First-principles data

| formula | symmetry | system | functional | volume [Å³ per atom] | observed |
|---|---|---|---|---|---|
| GdSrO$_2$Br | No. 63 | - | PBE+U | 22.6 | - |
| BiSbSeTe$_2$ | No. 160 | at 6 GPa | PBE+D3(BJ) | 27.6 | - |
| In2Ga2P2SbAs | Pm | Pm order with 62% unlike pairs | DFT-PBEsol | 25.3 | - |
| Ni$_3$Cr$_4$YO$_{12}$ | No. 204 | - | PBE+U | 10.1 | - |
| wurtzite CdTe | No. 186 | - | DFT-PBEsol | 34.4 | CdTe (F-43m): volume 34.01 Å³/atom (diffraction) |
| MoW$_2$TiS$_8$ | No. 156 | +1.5% uniaxial strain along [11-20] | GFN1-xTB (tight binding) | 17.2 | - |
| AlGa$_3$O$_6$ | No. 8 | -2% uniaxial strain along [010] | PET-OMat-S+D3(BJ) (machine-learned potential) | 10.3 | - |
| ZnCoO$_2$ | No. 166 | started as C2/m | MACE-MPA-0 (machine-learned potential) | 10.2 | - |